Formula  Symmetry  System  experimental value  Theory  Remark  Result
W2MoTe6  -  sheet  -  GLLB-SC  -  electron band mass 0.42 mₑ
PtNi  P6̄m2  under uniaxial strain of +1.2% in the [0001] direction  unstrained Ni0.5Pt0.5 (alloy, Fm-3m): ordered moment = 0.28 μB (for Ni, magnetic diffuse neutron scattering)  DFT (LDA)  -  density of states within about 0.2 eV of the Fermi energy 1.736 states/eV per atom; Fermi velocity averaged over the Fermi surface 2.444 10⁵ m/s; spin polarisation near the Fermi level -71.94 %; maximum atom-resolved spin moment 0.759 μ_B; σ (uniaxial, tension positive) 3.320 GPa
TiBr₃ (titanium(III) bromide)  -  sheet  -  DFT (LDA)  -  net spin moment 0.25 μ_B/atom
Pt₃PO₄F₃  R3  -  -  DFT-PBEsol  -  calculated Eg^dir 0.564 eV
rutile GeO2  P42/mnm  +0.5% biaxial strain in the (001) plane  -  DFT-PBEsol  -  E(ε) − E(0) 0.440 meV per atom; mean in-plane normal stress in the tension-positive convention 1.828 GPa
PdCoB  Fmmm  same cell size and shape as CoNiB  -  WC  -  net spin moment 0.13 μ_B/atom
PtPbCSn  P3m1  -  -  DFT-r2SCAN  -  mean atomic volume 21.3 A^3/atom
Ta3WS8  Cmmm  -  -  rSCAN  doubtful: it includes the strain energy of another functional's geometry  formation energy from the elements -0.94 eV atom⁻¹